Benchmark for NiAuSn2 (P-3m1)

Lattice constant a: calculated: DFT (PBE) 4.172 Å; DFT (r2SCAN) 4.123 Å | lab: 4.124 Å (single crystal, X-ray diffraction)
Lattice constant c: calculated: DFT (r2SCAN) 5.309 Å; DFT (PBE) 5.368 Å | lab: 5.292 Å (single crystal, X-ray diffraction)